DFT results

r²SCAN+D3(BJ) predicts that Nb3AlC2 (#194) (biaxially strained by -1% in the (0001) plane) has a mean density of states in a window of roughly ±0.4 eV centred on EF of 0.238 states/eV per atom.
PBE predicts that MgPb2Zn3S6 (#123) (constrained to the MgPb2Sn3S6 lattice) (remark: doubtful) has a mean density of states in a window of roughly ±0.4 eV centred on EF of 0.192 states/eV per atom.
WC predicts that WMo2N3 (#194) (under biaxial strain of -2.4% in the (0001) plane, other dimensions fixed) has a mean density of states in a window of roughly ±0.4 eV centred on EF of 0.439 states/eV per atom.
optB88-vdW predicts that Ge2Sc2Te5 (#164) (P-3m1 chemical order, 14% hetero-pairs) has a mean density of states in a window of roughly ±0.4 eV centred on EF of 0.215 states/eV per atom.
PBEsol predicts that Cu12AlZnBi2 (P-6m2) has a mean density of states in a window of roughly ±0.4 eV centred on EF of 0.316 states/eV per atom.
AM05 predicts that Zr10Al3Sb3 (P-62m) (+2.4% biaxial strain in the (0001) plane) has a mean density of states in a window of roughly ±0.4 eV centred on EF of 0.658 states/eV per atom.
revTPSS gives SbNb2BiO10 (#6) (remark: doubtful) a mean density of states in a window of roughly ±0.4 eV centred on EF of 0.176 states/eV per atom.
PBEsol predicts that TaWTi2N4 (#156) (uniaxial strain ∥ [0001]: +0.8%) has a mean density of states in a window of roughly ±0.4 eV centred on EF of 0.401 states/eV per atom, a strain energy of 1.092 meV atom⁻¹ and a uniaxial stress (tension positive) of 4.894 GPa.
revPBE gives TiCrC2 (#227) a mean density of states in a window of roughly ±0.4 eV centred on EF of 0.609 states/eV per atom, a spin polarisation of the electronic states near the Fermi level of 31.61 % and a largest local magnetic moment (spin contribution) of 0.960 Bohr magnetons.
PBEsol predicts that AuAg12In3 (#47) (uniaxial strain ∥ [010]: +1.6%) has a mean density of states in a window of roughly ±0.4 eV centred on EF of 0.286 states/eV per atom, a strain energy of 1.188 meV atom⁻¹ and a uniaxial stress (tension positive) of 1.307 GPa.
revPBE gives In6AlN5As2 (#160) a mean density of states in a window of roughly ±0.4 eV centred on EF of 0.159 states/eV per atom.
PBE+D3(BJ) predicts that Sn2SSe3 (P-6m2) (remark: doubtful: it relaxed to a cell whose proportions differ from the given one's by over 8%) has a mean density of states in a window of roughly ±0.4 eV centred on EF of 0.436 states/eV per atom.
optB88-vdW predicts that TaWMo2Se8 (#156) (biaxially strained by +1% in the (0001) plane) has a mean density of states in a window of roughly ±0.4 eV centred on EF of 0.195 states/eV per atom.
PBE predicts that NbWV2S8 (#44) has a mean density of states in a window of roughly ±0.4 eV centred on EF of 0.623 states/eV per atom.
LDA gives Hf3Mo3CN5 (#156) a mean density of states in a window of roughly ±0.4 eV centred on EF of 0.503 states/eV per atom.
LDA gives CaHfPd10 (#191) a mean density of states in a window of roughly ±0.4 eV centred on EF of 0.755 states/eV per atom.
LDA gives Co3Pt3Al2 (#69) (FM ordering) a mean density of states in a window of roughly ±0.4 eV centred on EF of 1.140 states/eV per atom, a spin polarisation of the electronic states near the Fermi level of -57.43 % and a largest local magnetic moment (spin contribution) of 1.409 Bohr magnetons.
r2SCAN predicts that CuWSe4 (#2) has a mean density of states in a window of roughly ±0.4 eV centred on EF of 0.439 states/eV per atom.
AM05 predicts that Ti5SnN6 (#12) has a mean density of states in a window of roughly ±0.4 eV centred on EF of 0.458 states/eV per atom.
optB86b-vdW gives ScMn6Sn6 (#191) (AFM, alternating (10-11) planes) a mean density of states in a window of roughly ±0.4 eV centred on EF of 0.936 states/eV per atom and a largest local magnetic moment (spin contribution) of 2.659 Bohr magnetons. Experiment gives ScMn6Sn6 (P6/mmm) an ordered moment of 2.15 μB (powder, for Mn, 2 K, neutron diffraction).
PBEsol predicts that Na2Ag8Te3Se3 (Pmm2) has a mean density of states in a window of roughly ±0.4 eV centred on EF of 0.324 states/eV per atom.
PBEsol gives IrMn (C2/m) (-1.5% biaxial strain in the (001) plane) a mean density of states in a window of roughly ±0.4 eV centred on EF of 0.941 states/eV per atom, a largest local magnetic moment (spin contribution) of 2.344 Bohr magnetons, a strain energy of 9.686 meV atom⁻¹ and an average in-plane stress (tensile positive) of -8.133 GPa.
PBEsol+U predicts that spinel LiTi2O4 (biaxially strained by +3% in the (001) plane) has a mean density of states in a window of roughly ±0.4 eV centred on EF of 0.318 states/eV per atom.
r²SCAN+rVV10 gives Hf2TaC3 (#12) a mean density of states in a window of roughly ±0.4 eV centred on EF of 0.211 states/eV per atom.